Simulation summary

When CsPbCl3 (Pm-3m) is measured, the volume is 35.22 Å³/atom (diffraction). Calculations on cubic perovskite CsPbCl₃ with revPBE+D3 yield a volume per atom of 37 Å³/atom. When Nb3Br8 (R-3m) is measured, the volume is 25.64 Å³/atom (diffraction). With PBEsol, we obtain for Nb3Br8 (R-3m) a volume per atom of 26 Å³/atom. As measured, TiB2 (P6/mmm) has a volume of 8.59 Å³/atom (diffraction). With optB86b-vdW, we obtain for AlB2-type TiB2 (P6/mmm) a volume per atom of 8 Å³/atom. Experimentally, TlSe (I4/mcm) has a volume of 28.02 Å³/atom (diffraction). Calculations on tetragonal TlSe (I4/mcm) with PBE0 yield a volume per atom of 30 Å³/atom. Measurements on Cs1 H2 O4 P1 (P21/m) find a volume of 14.67 Å³/atom (diffraction). With PBE0, we obtain for monoclinic Cs1 H2 O4 P1 (P2₁/m, No. 11) a volume per atom of 15 Å³/atom. When SrC2 (I4/mmm) is measured, the volume is 19.09 Å³/atom (diffraction). With AM05, we obtain for tetragonal SrC₂ a volume per atom of 19 Å³/atom. As measured, LiNbO3 (R3c) has a volume of 10.62 Å³/atom (diffraction). With revPBE, we obtain for ferroelectric LiNbO3 (R3c) a volume per atom of 11 Å³/atom. Experiment gives Na2In2GeSe6 (Cc) a volume of 28.33 Å³/atom (293 K, diffraction). Calculations on Na2In2GeSe6 (Cc) with r2SCAN+rVV10 yield a volume per atom of 28 Å³/atom. Calculations on hexagonal Bi1 Cl1 Te1 (P6₃mc, No. 186) with PBE+D3 yield a volume per atom of 32 Å³/atom. Experiment gives ThS2 (Pnma) a volume of 22.29 Å³/atom (diffraction). Calculations on PbCl2-type ThS2 (Pnma) with r2SCANh yield a volume per atom of 23 Å³/atom. In experiments on Na2 O12 Se4 Zn3 (C2/c), the volume is 14.16 Å³/atom (293 K, diffraction). With vdW-DF2, we obtain for monoclinic Na2 O12 Se4 Zn3 (C2/c, No. 15) a volume per atom of 15 Å³/atom. In experiments on H1 K1 O1 (P21/c), the volume is 14.04 Å³/atom (diffraction). Calculations on monoclinic H1 K1 O1 (P2₁/c, No. 14) with PET-OMat (a learned potential that was trained on PBE), at its own relaxed structure and not DFT's yield a volume per atom of 14 Å³/atom. With LDA, we obtain for C15b ZrNi₅ a volume per atom of 12 Å³/atom. Experiment gives GeP (C2/m) a volume of 20.75 Å³/atom (90 K, diffraction). With revPBE+D3, we obtain for monoclinic GeP (C2/m, No. 12) a volume per atom of 19 Å³/atom. Measurements on B1 In2 O12 P3 (P63/m) find a volume of 12.42 Å³/atom (293 K, diffraction). With BEEF-vdW, we obtain for hexagonal B1 In2 O12 P3 (P6₃/m, No. 176) a volume per atom of 13 Å³/atom. In the lab, Ag3 Ba4 Ge20 (Pm-3n) shows a volume of 23.59 Å³/atom (diffraction). With PBEsol, we obtain for cubic Ag3 Ba4 Ge20 (Pm3̄n, No. 223) a volume per atom of 23 Å³/atom. Experimentally, Ba5Nb4O15 (P-3m1) has a volume of 14.28 Å³/atom (298 K, diffraction). With SCAN, we obtain for hexagonal perovskite Ba₅Nb₄O₁₅ a volume per atom of 14 Å³/atom. When EuTiO3 (Pm-3m) is measured, the volume is 11.91 Å³/atom (diffraction). With revPBE+D3, we obtain for cubic EuTiO₃ a volume per atom of 12 Å³/atom. Experimentally, Cl3 Y1 (C2/m) has a volume of 31.05 Å³/atom (diffraction). With r2SCANh, we obtain for monoclinic Cl3 Y1 (C2/m, No. 12) a volume per atom of 32 Å³/atom. As measured, ZnWO4 (P2/c) has a volume of 11.07 Å³/atom (293 K, diffraction). With PBEsol, we obtain for monoclinic ZnWO₄ a volume per atom of 11 Å³/atom. In the lab, Cu1 Ge1 La3 Se7 (P63) shows a volume of 25.46 Å³/atom (diffraction). Calculations on hexagonal Cu1 Ge1 La3 Se7 (P6₃, No. 173) with PBE yield a volume per atom of 26 Å³/atom. When MoBr3 (Pmmn) is measured, the volume is 28.70 Å³/atom (298 K, diffraction). Calculations on MoBr3 (Pmmn) with PBE+D3 yield a volume per atom of 28 Å³/atom. With r2SCAN+D4, we obtain for wurtzite-derived ZnSiN₂ a volume per atom of 10 Å³/atom. With RPBE, we obtain for alpha-CaB₄O₇ a volume per atom of 11 Å³/atom.